With DFT-HSE06, we obtain for Ba3Lu2Y2O9 (space group No. 146) (temperature: 300) a lattice contribution to the thermal conductivity at room temperature, maximum over all directions (Boltzmann transport, HSE06) of 1.55 W m⁻¹ K⁻¹, a directionally averaged lattice thermal conductivity κ_L of the isotopically pure crystal at room temperature from the HSE06 phonon BTE of 1.30 W m⁻¹ K⁻¹, a proportion of heat-carrying phonon scattering due to 4-phonon interactions at room temperature (Peierls-Boltzmann equation, HSE06 hybrid functional) of 10.4 %, a MFP below which phonons contribute 50% of κ_lat at room temperature (HSE06, BTE) of 6.8 nm, a BTE-calculated a-axis lattice thermal conductivity κ_L at room temperature at the HSE06 level of 1.18 W m⁻¹ K⁻¹ and a BTE-calculated LTC along the b axis at room temperature using HSE06 of 1.18 W m⁻¹ K⁻¹.
With DFT-HSE06, we obtain for B2O3 (space group No. 60) (temperature: 300) a lattice contribution to the thermal conductivity at room temperature, maximum over all directions (Boltzmann transport, HSE06) of 95.04 W m⁻¹ K⁻¹, a directionally averaged lattice thermal conductivity κ_L of the isotopically pure crystal at room temperature from the HSE06 phonon BTE of 92.91 W m⁻¹ K⁻¹, a proportion of heat-carrying phonon scattering due to 4-phonon interactions at room temperature (Peierls-Boltzmann equation, HSE06 hybrid functional) of 4.1 %, a MFP below which phonons contribute 50% of κ_lat at room temperature (HSE06, BTE) of 190.4 nm, a BTE-calculated a-axis lattice thermal conductivity κ_L at room temperature at the HSE06 level of 89.92 W m⁻¹ K⁻¹ and a BTE-calculated LTC along the b axis at room temperature using HSE06 of 87.14 W m⁻¹ K⁻¹. In experiments on B2O3 (amorphous), the thermal conductivity is 0.58 W/(m K) (300 K).
Calculations on CaMg2P2 (space group P-3m1) with DFT-HSE06 yield a lattice contribution to the thermal conductivity at room temperature, maximum over all directions (Boltzmann transport, HSE06) of 8.29 W m⁻¹ K⁻¹.
Calculations on Cu2Nb4O11 (space group No. 9) (temperature: 300) with DFT-HSE06 yield a lattice contribution to the thermal conductivity at room temperature, maximum over all directions (Boltzmann transport, HSE06) of 2.68 W m⁻¹ K⁻¹, a directionally averaged lattice thermal conductivity κ_L of the isotopically pure crystal at room temperature from the HSE06 phonon BTE of 2.22 W m⁻¹ K⁻¹, a proportion of heat-carrying phonon scattering due to 4-phonon interactions at room temperature (Peierls-Boltzmann equation, HSE06 hybrid functional) of 11.2 %, a MFP below which phonons contribute 50% of κ_lat at room temperature (HSE06, BTE) of 7.0 nm, a BTE-calculated a-axis lattice thermal conductivity κ_L at room temperature at the HSE06 level of 1.81 W m⁻¹ K⁻¹ and a BTE-calculated LTC along the b axis at room temperature using HSE06 of 2.29 W m⁻¹ K⁻¹.
With DFT-HSE06, we obtain for ZnGeAs2 (space group P-4m2) (temperature: 300) a lattice contribution to the thermal conductivity at room temperature, maximum over all directions (Boltzmann transport, HSE06) of 27.61 W m⁻¹ K⁻¹, a directionally averaged lattice thermal conductivity κ_L of the isotopically pure crystal at room temperature from the HSE06 phonon BTE of 26.35 W m⁻¹ K⁻¹, a proportion of heat-carrying phonon scattering due to 4-phonon interactions at room temperature (Peierls-Boltzmann equation, HSE06 hybrid functional) of 9.8 %, a MFP below which phonons contribute 50% of κ_lat at room temperature (HSE06, BTE) of 192.0 nm, a BTE-calculated a-axis lattice thermal conductivity κ_L at room temperature at the HSE06 level of 27.61 W m⁻¹ K⁻¹ and a BTE-calculated LTC along the b axis at room temperature using HSE06 of 27.61 W m⁻¹ K⁻¹. Experiment gives ZnGeAs2 (I-42d) a thermal conductivity of 11.3 W/(m K) (298 K).
With DFT-HSE06, we obtain for CsCuO (space group No. 139) (temperature: 300) a lattice contribution to the thermal conductivity at room temperature, maximum over all directions (Boltzmann transport, HSE06) of 0.87 W m⁻¹ K⁻¹, a directionally averaged lattice thermal conductivity κ_L of the isotopically pure crystal at room temperature from the HSE06 phonon BTE of 0.84 W m⁻¹ K⁻¹, a proportion of heat-carrying phonon scattering due to 4-phonon interactions at room temperature (Peierls-Boltzmann equation, HSE06 hybrid functional) of 17.1 %, a MFP below which phonons contribute 50% of κ_lat at room temperature (HSE06, BTE) of 9.1 nm, a BTE-calculated a-axis lattice thermal conductivity κ_L at room temperature at the HSE06 level of 0.82 W m⁻¹ K⁻¹ and a BTE-calculated LTC along the b axis at room temperature using HSE06 of 0.82 W m⁻¹ K⁻¹.
With DFT-HSE06, we obtain for Ba3Al6Si2O16 (space group P1) a lattice contribution to the thermal conductivity at room temperature, maximum over all directions (Boltzmann transport, HSE06) of 2.06 W m⁻¹ K⁻¹.
Calculations on Bi5V3O15 (space group No. 1) (temperature: 300) with DFT-HSE06 yield a lattice contribution to the thermal conductivity at room temperature, maximum over all directions (Boltzmann transport, HSE06) of 1.42 W m⁻¹ K⁻¹, a directionally averaged lattice thermal conductivity κ_L of the isotopically pure crystal at room temperature from the HSE06 phonon BTE of 1.06 W m⁻¹ K⁻¹, a proportion of heat-carrying phonon scattering due to 4-phonon interactions at room temperature (Peierls-Boltzmann equation, HSE06 hybrid functional) of 15.9 %, a MFP below which phonons contribute 50% of κ_lat at room temperature (HSE06, BTE) of 11.2 nm, a BTE-calculated a-axis lattice thermal conductivity κ_L at room temperature at the HSE06 level of 1.07 W m⁻¹ K⁻¹ and a BTE-calculated LTC along the b axis at room temperature using HSE06 of 1.27 W m⁻¹ K⁻¹.
Calculations on Ba2LaTaO6 (space group No. 14) (temperature: 300) with DFT-HSE06 yield a lattice contribution to the thermal conductivity at room temperature, maximum over all directions (Boltzmann transport, HSE06) of 1.15 W m⁻¹ K⁻¹, a directionally averaged lattice thermal conductivity κ_L of the isotopically pure crystal at room temperature from the HSE06 phonon BTE of 1.13 W m⁻¹ K⁻¹, a proportion of heat-carrying phonon scattering due to 4-phonon interactions at room temperature (Peierls-Boltzmann equation, HSE06 hybrid functional) of 21.3 %, a MFP below which phonons contribute 50% of κ_lat at room temperature (HSE06, BTE) of 1.5 nm, a BTE-calculated a-axis lattice thermal conductivity κ_L at room temperature at the HSE06 level of 1.15 W m⁻¹ K⁻¹ and a BTE-calculated LTC along the b axis at room temperature using HSE06 of 1.15 W m⁻¹ K⁻¹.
With DFT-HSE06, we obtain for BaAu2SnTe4 (space group No. 114) a lattice contribution to the thermal conductivity at room temperature, maximum over all directions (Boltzmann transport, HSE06) of 0.33 W m⁻¹ K⁻¹.
With DFT-HSE06, we obtain for chalcopyrite-type AgFeS2 (temperature: 300) (remark: without scattering by spins) a lattice contribution to the thermal conductivity at room temperature, maximum over all directions (Boltzmann transport, HSE06) of 1.74 W m⁻¹ K⁻¹, a directionally averaged lattice thermal conductivity κ_L of the isotopically pure crystal at room temperature from the HSE06 phonon BTE of 1.65 W m⁻¹ K⁻¹, a BTE-calculated a-axis lattice thermal conductivity κ_L at room temperature at the HSE06 level of 1.74 W m⁻¹ K⁻¹, a BTE-calculated LTC along the b axis at room temperature using HSE06 of 1.74 W m⁻¹ K⁻¹ and a c-axis lattice thermal conductivity at room temperature from the Boltzmann transport equation with HSE06 of 1.46 W m⁻¹ K⁻¹.
Calculations on phenacite (Be2SiO4) (temperature: 300) with DFT-HSE06 yield a lattice contribution to the thermal conductivity at room temperature, maximum over all directions (Boltzmann transport, HSE06) of 81.44 W m⁻¹ K⁻¹, a directionally averaged lattice thermal conductivity κ_L of the isotopically pure crystal at room temperature from the HSE06 phonon BTE of 61.76 W m⁻¹ K⁻¹, a proportion of heat-carrying phonon scattering due to 4-phonon interactions at room temperature (Peierls-Boltzmann equation, HSE06 hybrid functional) of 2.6 %, a MFP below which phonons contribute 50% of κ_lat at room temperature (HSE06, BTE) of 166.8 nm, a BTE-calculated a-axis lattice thermal conductivity κ_L at room temperature at the HSE06 level of 51.14 W m⁻¹ K⁻¹ and a BTE-calculated LTC along the b axis at room temperature using HSE06 of 51.14 W m⁻¹ K⁻¹.
With DFT-HSE06, we obtain for K2ZnV2O7 (space group No. 113) (temperature: 300) a lattice contribution to the thermal conductivity at room temperature, maximum over all directions (Boltzmann transport, HSE06) of 1.11 W m⁻¹ K⁻¹, a directionally averaged lattice thermal conductivity κ_L of the isotopically pure crystal at room temperature from the HSE06 phonon BTE of 0.94 W m⁻¹ K⁻¹, a proportion of heat-carrying phonon scattering due to 4-phonon interactions at room temperature (Peierls-Boltzmann equation, HSE06 hybrid functional) of 27.4 %, a MFP below which phonons contribute 50% of κ_lat at room temperature (HSE06, BTE) of 7.7 nm, a BTE-calculated a-axis lattice thermal conductivity κ_L at room temperature at the HSE06 level of 1.11 W m⁻¹ K⁻¹ and a BTE-calculated LTC along the b axis at room temperature using HSE06 of 1.11 W m⁻¹ K⁻¹.
Calculations on Zn3GeP2Se2 (space group No. 115) (temperature: 300) with DFT-HSE06 yield a lattice contribution to the thermal conductivity at room temperature, maximum over all directions (Boltzmann transport, HSE06) of 18.66 W m⁻¹ K⁻¹, a directionally averaged lattice thermal conductivity κ_L of the isotopically pure crystal at room temperature from the HSE06 phonon BTE of 17.82 W m⁻¹ K⁻¹, a proportion of heat-carrying phonon scattering due to 4-phonon interactions at room temperature (Peierls-Boltzmann equation, HSE06 hybrid functional) of 11.3 %, a MFP below which phonons contribute 50% of κ_lat at room temperature (HSE06, BTE) of 198.9 nm, a BTE-calculated a-axis lattice thermal conductivity κ_L at room temperature at the HSE06 level of 18.66 W m⁻¹ K⁻¹ and a BTE-calculated LTC along the b axis at room temperature using HSE06 of 18.66 W m⁻¹ K⁻¹.
Calculations on VO2(M1) (space group P21/c) (temperature: 300) with DFT-HSE06 (remark: without scattering by spins) yield a lattice contribution to the thermal conductivity at room temperature, maximum over all directions (Boltzmann transport, HSE06) of 6.99 W m⁻¹ K⁻¹, a directionally averaged lattice thermal conductivity κ_L of the isotopically pure crystal at room temperature from the HSE06 phonon BTE of 6.13 W m⁻¹ K⁻¹, a BTE-calculated a-axis lattice thermal conductivity κ_L at room temperature at the HSE06 level of 6.98 W m⁻¹ K⁻¹, a BTE-calculated LTC along the b axis at room temperature using HSE06 of 5.64 W m⁻¹ K⁻¹ and a c-axis lattice thermal conductivity at room temperature from the Boltzmann transport equation with HSE06 of 6.06 W m⁻¹ K⁻¹. Experiment gives VO2 (P21/c) a thermal conductivity of 3.5 W/(m K) (polycrystal, 99% dense, 295 K, laser flash).
With DFT-HSE06, we obtain for KLuMg4S6 (space group No. 166) (temperature: 300) a lattice contribution to the thermal conductivity at room temperature, maximum over all directions (Boltzmann transport, HSE06) of 10.57 W m⁻¹ K⁻¹, a directionally averaged lattice thermal conductivity κ_L of the isotopically pure crystal at room temperature from the HSE06 phonon BTE of 7.90 W m⁻¹ K⁻¹, a proportion of heat-carrying phonon scattering due to 4-phonon interactions at room temperature (Peierls-Boltzmann equation, HSE06 hybrid functional) of 11.7 %, a MFP below which phonons contribute 50% of κ_lat at room temperature (HSE06, BTE) of 25.5 nm, a BTE-calculated a-axis lattice thermal conductivity κ_L at room temperature at the HSE06 level of 10.57 W m⁻¹ K⁻¹ and a BTE-calculated LTC along the b axis at room temperature using HSE06 of 10.57 W m⁻¹ K⁻¹.
With DFT-HSE06, we obtain for Cu3In2CmO6 (space group No. 12) (temperature: 300, grain: 50) (remark: without scattering by spins) a lattice contribution to the thermal conductivity at room temperature, maximum over all directions (Boltzmann transport, HSE06) of 9.22 W m⁻¹ K⁻¹, a directionally averaged lattice thermal conductivity κ_L of the isotopically pure crystal at room temperature from the HSE06 phonon BTE of 7.59 W m⁻¹ K⁻¹, a BTE-calculated a-axis lattice thermal conductivity κ_L at room temperature at the HSE06 level of 7.11 W m⁻¹ K⁻¹, a BTE-calculated LTC along the b axis at room temperature using HSE06 of 6.35 W m⁻¹ K⁻¹ and a c-axis lattice thermal conductivity at room temperature from the Boltzmann transport equation with HSE06 of 8.67 W m⁻¹ K⁻¹.
With DFT-HSE06, we obtain for PtVO4 (space group No. 109) (temperature: 300) (remark: without scattering by spins) a lattice contribution to the thermal conductivity at room temperature, maximum over all directions (Boltzmann transport, HSE06) of 27.97 W m⁻¹ K⁻¹, a directionally averaged lattice thermal conductivity κ_L of the isotopically pure crystal at room temperature from the HSE06 phonon BTE of 21.83 W m⁻¹ K⁻¹, a BTE-calculated a-axis lattice thermal conductivity κ_L at room temperature at the HSE06 level of 18.67 W m⁻¹ K⁻¹, a BTE-calculated LTC along the b axis at room temperature using HSE06 of 18.67 W m⁻¹ K⁻¹ and a c-axis lattice thermal conductivity at room temperature from the Boltzmann transport equation with HSE06 of 27.97 W m⁻¹ K⁻¹.
With DFT-HSE06, we obtain for Cs4BaSr3As4O12 (space group No. 143) a lattice contribution to the thermal conductivity at room temperature, maximum over all directions (Boltzmann transport, HSE06) of 0.99 W m⁻¹ K⁻¹.
With DFT-HSE06, we obtain for Cu3GeTa2NbO11 (space group No. 15) a lattice contribution to the thermal conductivity at room temperature, maximum over all directions (Boltzmann transport, HSE06) of 2.92 W m⁻¹ K⁻¹.
With DFT-HSE06, we obtain for Si3P2 (space group No. 12) (temperature: 300) a lattice contribution to the thermal conductivity at room temperature, maximum over all directions (Boltzmann transport, HSE06) of 81.57 W m⁻¹ K⁻¹, a directionally averaged lattice thermal conductivity κ_L of the isotopically pure crystal at room temperature from the HSE06 phonon BTE of 49.54 W m⁻¹ K⁻¹, a proportion of heat-carrying phonon scattering due to 4-phonon interactions at room temperature (Peierls-Boltzmann equation, HSE06 hybrid functional) of 7.7 %, a MFP below which phonons contribute 50% of κ_lat at room temperature (HSE06, BTE) of 196.5 nm, a BTE-calculated a-axis lattice thermal conductivity κ_L at room temperature at the HSE06 level of 33.95 W m⁻¹ K⁻¹ and a BTE-calculated LTC along the b axis at room temperature using HSE06 of 81.57 W m⁻¹ K⁻¹.
With DFT-HSE06, we obtain for Y2(CN2)3 (space group No. 12) a lattice contribution to the thermal conductivity at room temperature, maximum over all directions (Boltzmann transport, HSE06) of 12.45 W m⁻¹ K⁻¹.
With DFT-HSE06, we obtain for ZnO (space group F-43m) (temperature: 300) a lattice contribution to the thermal conductivity at room temperature, maximum over all directions (Boltzmann transport, HSE06) of 59.62 W m⁻¹ K⁻¹, a directionally averaged lattice thermal conductivity κ_L of the isotopically pure crystal at room temperature from the HSE06 phonon BTE of 66.90 W m⁻¹ K⁻¹, a proportion of heat-carrying phonon scattering due to 4-phonon interactions at room temperature (Peierls-Boltzmann equation, HSE06 hybrid functional) of 11.6 %, a MFP below which phonons contribute 50% of κ_lat at room temperature (HSE06, BTE) of 152.3 nm, a BTE-calculated a-axis lattice thermal conductivity κ_L at room temperature at the HSE06 level of 59.62 W m⁻¹ K⁻¹ and a BTE-calculated LTC along the b axis at room temperature using HSE06 of 59.62 W m⁻¹ K⁻¹. Experiment gives ZnO (wurtzite, P63mc) a thermal conductivity of 60 W/(m K) (in the basal plane).
Calculations on WO3 (space group No. 7) (temperature: 300) with DFT-HSE06 yield a lattice contribution to the thermal conductivity at room temperature, maximum over all directions (Boltzmann transport, HSE06) of 6.30 W m⁻¹ K⁻¹, a directionally averaged lattice thermal conductivity κ_L of the isotopically pure crystal at room temperature from the HSE06 phonon BTE of 4.23 W m⁻¹ K⁻¹, a proportion of heat-carrying phonon scattering due to 4-phonon interactions at room temperature (Peierls-Boltzmann equation, HSE06 hybrid functional) of 7.6 %, a MFP below which phonons contribute 50% of κ_lat at room temperature (HSE06, BTE) of 9.2 nm, a BTE-calculated a-axis lattice thermal conductivity κ_L at room temperature at the HSE06 level of 6.30 W m⁻¹ K⁻¹ and a BTE-calculated LTC along the b axis at room temperature using HSE06 of 3.01 W m⁻¹ K⁻¹.
Calculations on MgV2F6 (space group C2/m) (temperature: 300) with DFT-HSE06 (remark: without scattering by spins) yield a lattice contribution to the thermal conductivity at room temperature, maximum over all directions (Boltzmann transport, HSE06) of 19.02 W m⁻¹ K⁻¹, a directionally averaged lattice thermal conductivity κ_L of the isotopically pure crystal at room temperature from the HSE06 phonon BTE of 12.56 W m⁻¹ K⁻¹, a BTE-calculated a-axis lattice thermal conductivity κ_L at room temperature at the HSE06 level of 10.95 W m⁻¹ K⁻¹, a BTE-calculated LTC along the b axis at room temperature using HSE06 of 19.02 W m⁻¹ K⁻¹ and a c-axis lattice thermal conductivity at room temperature from the Boltzmann transport equation with HSE06 of 7.69 W m⁻¹ K⁻¹.
Calculations on CsHf2V3O12 (space group No. 167) (temperature: 300) with DFT-HSE06 yield a lattice contribution to the thermal conductivity at room temperature, maximum over all directions (Boltzmann transport, HSE06) of 1.43 W m⁻¹ K⁻¹, a directionally averaged lattice thermal conductivity κ_L of the isotopically pure crystal at room temperature from the HSE06 phonon BTE of 1.35 W m⁻¹ K⁻¹, a proportion of heat-carrying phonon scattering due to 4-phonon interactions at room temperature (Peierls-Boltzmann equation, HSE06 hybrid functional) of 22.5 %, a MFP below which phonons contribute 50% of κ_lat at room temperature (HSE06, BTE) of 6.8 nm, a BTE-calculated a-axis lattice thermal conductivity κ_L at room temperature at the HSE06 level of 1.32 W m⁻¹ K⁻¹ and a BTE-calculated LTC along the b axis at room temperature using HSE06 of 1.32 W m⁻¹ K⁻¹.
Calculations on zinc-blende GaP (space group F-43m) with DFT-HSE06 yield a lattice contribution to the thermal conductivity at room temperature, maximum over all directions (Boltzmann transport, HSE06) of 106.38 W m⁻¹ K⁻¹.
Calculations on MgSc2O4 (space group No. 227) (temperature: 300) with DFT-HSE06 yield a lattice contribution to the thermal conductivity at room temperature, maximum over all directions (Boltzmann transport, HSE06) of 23.15 W m⁻¹ K⁻¹, a directionally averaged lattice thermal conductivity κ_L of the isotopically pure crystal at room temperature from the HSE06 phonon BTE of 23.38 W m⁻¹ K⁻¹, a proportion of heat-carrying phonon scattering due to 4-phonon interactions at room temperature (Peierls-Boltzmann equation, HSE06 hybrid functional) of 3.1 %, a MFP below which phonons contribute 50% of κ_lat at room temperature (HSE06, BTE) of 113.2 nm, a BTE-calculated a-axis lattice thermal conductivity κ_L at room temperature at the HSE06 level of 23.15 W m⁻¹ K⁻¹ and a BTE-calculated LTC along the b axis at room temperature using HSE06 of 23.15 W m⁻¹ K⁻¹.
With DFT-HSE06, we obtain for SrAlGeO3(BO3) (space group R-3) a lattice contribution to the thermal conductivity at room temperature, maximum over all directions (Boltzmann transport, HSE06) of 10.10 W m⁻¹ K⁻¹.
Calculations on vaterite LuBO3 (space group No. 15) (temperature: 300) with DFT-HSE06 yield a lattice contribution to the thermal conductivity at room temperature, maximum over all directions (Boltzmann transport, HSE06) of 5.32 W m⁻¹ K⁻¹, a directionally averaged lattice thermal conductivity κ_L of the isotopically pure crystal at room temperature from the HSE06 phonon BTE of 4.37 W m⁻¹ K⁻¹, a proportion of heat-carrying phonon scattering due to 4-phonon interactions at room temperature (Peierls-Boltzmann equation, HSE06 hybrid functional) of 8.4 %, a MFP below which phonons contribute 50% of κ_lat at room temperature (HSE06, BTE) of 73.3 nm, a BTE-calculated a-axis lattice thermal conductivity κ_L at room temperature at the HSE06 level of 4.01 W m⁻¹ K⁻¹ and a BTE-calculated LTC along the b axis at room temperature using HSE06 of 3.74 W m⁻¹ K⁻¹.
With DFT-HSE06, we obtain for HoCu3CrTi3O12 (space group No. 148) (temperature: 300) (remark: without scattering by spins) a lattice contribution to the thermal conductivity at room temperature, maximum over all directions (Boltzmann transport, HSE06) of 3.43 W m⁻¹ K⁻¹, a directionally averaged lattice thermal conductivity κ_L of the isotopically pure crystal at room temperature from the HSE06 phonon BTE of 3.45 W m⁻¹ K⁻¹, a BTE-calculated a-axis lattice thermal conductivity κ_L at room temperature at the HSE06 level of 3.43 W m⁻¹ K⁻¹, a BTE-calculated LTC along the b axis at room temperature using HSE06 of 3.43 W m⁻¹ K⁻¹ and a c-axis lattice thermal conductivity at room temperature from the Boltzmann transport equation with HSE06 of 3.41 W m⁻¹ K⁻¹.
Calculations on ZnMn2WN4 (space group No. 121) (temperature: 300) with DFT-HSE06 (remark: without scattering by spins) yield a lattice contribution to the thermal conductivity at room temperature, maximum over all directions (Boltzmann transport, HSE06) of 32.46 W m⁻¹ K⁻¹, a directionally averaged lattice thermal conductivity κ_L of the isotopically pure crystal at room temperature from the HSE06 phonon BTE of 31.66 W m⁻¹ K⁻¹, a BTE-calculated a-axis lattice thermal conductivity κ_L at room temperature at the HSE06 level of 32.46 W m⁻¹ K⁻¹, a BTE-calculated LTC along the b axis at room temperature using HSE06 of 32.46 W m⁻¹ K⁻¹ and a c-axis lattice thermal conductivity at room temperature from the Boltzmann transport equation with HSE06 of 26.42 W m⁻¹ K⁻¹.